Calculations on orthorhombic Ag3BiSe4 (space group Fmm2) with GGA-PBEsol yield a volume of 27.3 Å³/atom. Calculations on orthorhombic silver metasilicate (space group P212121) (-1.6% uniaxial deformation along [010]) with r²SCAN yield a volume of 13.4 Å³/atom. In experiments on unstrained Ag2SiO3 (P212121), the volume is 13.35 Å³/atom (diffraction). Calculations on orthorhombic InAl3NSb3 (space group Pmm2) with SOGGA11 yield a volume of 24.1 Å³/atom. Calculations on orthorhombic RuPtAl (space group Cmcm) with MACE-MPA-0 (machine-learned potential) yield a volume of 14.3 Å³/atom.